First-principles data

At the r²SCAN+rVV10 level, Mn5Co3 (Im-3m) shows an electronic DOS in a window of about ±0.2 eV centered on the Fermi energy of 0.782 states/eV per atom, a degree of spin polarisation around EF of 52.36 % and a largest atomic spin magnetic moment of 3.566 μ_B. At the PBEsol level, CeZn5 (P6/mmm) shows a V/N of 16.7 A^3/atom. Experiment gives it a volume of 18.21 Å³/atom (diffraction). At the r2SCAN level, LaScAl2O6 (R32) shows a calculated minimum direct energy gap of 4.238 eV. According to SCAN, FeNbS2Te2 (P-6m2) has an electronic DOS in a window of about ±0.2 eV centered on the Fermi energy of 0.623 states/eV per atom, a degree of spin polarisation around EF of -14.13 % and a largest atomic spin magnetic moment of 2.438 μ_B.